Computed values

Crystal, Space group, experiment, Method, Calculated band gap [eV]
SrIrP, P-6m2, -, r2SCAN+rVV10, 0.00
SnMgCs₂, "Cmcm, #63", -, HSE06, 0.69
AgSbTeSe, "R3m, #160", -, HSE06+D3, 0.00
Si2(CN2)N2, P42/m, -, HSE06, 4.90
Li4AgI5, I-4, -, HSEsol, 4.50
Cs₅O₂F₅, "Cmmm, #65", -, HSE06+D3, 3.79
rock salt sodium bromide, "Fm3̄m, #225", band gap = 7.4 eV, HSE06, 5.50
LiBiSe2, R-3m, -, r2SCAN+rVV10, 1.34
Na2Pb2S3, C2/c, -, HSE06, 1.96
defect chalcopyrite mercury gallium telluride, -, -, HSE06+D3, 1.46
YInSe2, Amm2, -, HSEsol, 0.30
sodium indate, "R3̄m, #166", "band gap = 3.9 eV (rhombohedral delafossite, powder, diffuse reflectance spectroscopy)", HSE06, 3.59
Bi₂Ba₄S, "I4̄2d, #122", -, PBE, 0.66
Be₄Na₂SiP₂, "I4/mmm, #139", -, HSE06, 0.65
RuU₂Si₃, "P6/mmm, #191", -, r2SCAN, 0.00
ScHgRbF₆, "Pmmm, #47", -, HSE06, 3.96
rock-salt SrS, Fm-3m, "band gap = 4.3 eV (rock salt, indirect)", HSE06, 3.46
Cs4Co3O8, P-4, -, r2SCAN+U, 0.88
WCuCsS₄, "I4̄, #82", -, HSE06, 2.60
KVF6, Fm-3m, -, PBE, 3.30
V2CAs, P63/mmc, "band gap = 0 eV (MAX phase, a metal, no gap)", r2SCAN, 0.00
ZnCuKAs₄, "I4̄m2, #119", -, r2SCAN, 0.00
Cs2KSb, F-43m, -, HSEsol, 1.53
HgAl2S4, Fd-3m, -, HSE06, 2.37